PBE run on SbVC2 in R3m, No. 160, two-dimensional (2D) nanosheet, 4-layer-thick film (remark: doubtful) finished: work function = 5.58 eV
PBEsol run on Ni4ZrAs2(001) in P4_2/mnm, No. 136, d_slab = 7.4 Å finished: work function = 4.61 eV
PBEsol run on theta-TaN in P-6m2, (11-20) surface, 8.8 Å film finished: work function = 4.51 eV; vs measured: TaN (phase not stated): work function = 4.3 eV (film, approximate, gate metal)
PBE run on AlGaCo2(110) in P4/mmm, No. 123, d_slab = 10.1 Å finished: work function = 4.85 eV
LDA run on NiW(110) in P4/mmm, No. 123, d_slab = 9.3 Å finished: work function = 4.67 eV
PBEsol run on ZrSi2 (zirconium disilicide) in Fddd, No. 70, (001) surface plane, d_slab = 11.2 Å finished: work function = 3.43 eV; vs measured: ZrSi2 (Cmcm): work function = 3.8 eV (298 K)
WC run on BiInPBr, S dopant on a Br site in a sheet, in-plane strain ε_xx = ε_yy = +2%, 11.1% S (remark: doubtful) finished: work function = 5.48 eV
r2SCAN run on NiPtSi2(010) in Pmn2_1, No. 31, d_slab = 10.8 Å finished: work function = 4.95 eV
PBE+D3(BJ) run on CoNbTe2 in P2_1/c, No. 14, two-dimensional (2D) nanosheet, 2-layer-thick film finished: work function = 4.39 eV
PBEsol run on Ni3Pd, thin (110)-oriented layer, t_film ≈ 8 Å, surface ∥ parent {111}_cubic, outermost Pd → Au finished: work function = 5.32 eV
PBEsol run on 6R-tantalum(IV) sulfide, two-dimensional (2D) nanosheet, 4-layer-thick film (remark: doubtful) finished: work function = 5.94 eV; vs measured: TaS2 (P63/mmc): work function = 5.6 eV
PBEsol run on Al2La2I(11-20) in P6_3/mmc, No. 194, d_slab = 6.5 Å finished: work function = 3.37 eV